DFT results

HfO2 [P42/nmc] was studied in PBEsol, where its theoretical energy gap equals 4.7 eV. As measured, HfO2 (phase not stated) has a band gap of 5.8 eV.

Within PBE, O8 Sn1 V3 [Immm] is found to have a theoretical energy gap of 0.0 eV.

Within SCAN, CsPbI2Br perovskite [P4/mmm] is found to have a theoretical energy gap of 1.6 eV.

columbite titanium dioxide was studied in HSEsol, where its theoretical energy gap equals 4.1 eV. Experimentally, TiO2 (Pbcn) has a band gap of 3.18 eV (powder, nanostructure, valence-loss EELS and UV-VIS diffuse reflectance).

rhombohedral Bi2Se3 [R-3m] was studied in HSE06@PBE, where its theoretical energy gap equals 0.8 eV. Experimentally, it has a band gap of 0.3 eV (rhombohedral, single crystal).

K1 Li6 Na1 O8 Pb2 [P1] was studied in LDA, where its theoretical energy gap equals 1.6 eV.

The (100) surface of Al1 In2 P2 Sb1 [Imm2] (4.2-Å-thick slab) was studied in HSE06@PBE, where its theoretical energy gap equals 2.0 eV.

K3TaSb2O9 [Cmmm] was studied in HSE06@PBE, where its theoretical energy gap equals 2.2 eV.

Within PBE, the (100) surface of ordered W0.5Mo1.5N [Imm2] (4.2-Å-thick slab) is found to have a theoretical energy gap of 0.0 eV.

An atomically thin sheet of Hf1 S5 Se1 Zr1 [Pm] (number of layers: 2) was studied in PBE+D3(BJ), where its theoretical energy gap equals 0.7 eV.

Within HSE06@PBE, an atomically thin sheet of ordered MoSe1.5Te0.5 [Pmc21] (1 ML) is found to have a theoretical energy gap of 1.8 eV. In experiments on MoSe1.5Te0.5 (alloy, P63/mmc), the optical gap is 1.42 eV (1 layer, photoluminescence peak).

Within HSE06@PBE, the (0001) surface of alpha-quartz SiO2 [P3221] (9.1 Å film) is found to have a theoretical energy gap of 5.7 eV. As measured, bulk SiO2 (quartz, P3121) has a band gap of 9.0 eV (approximate).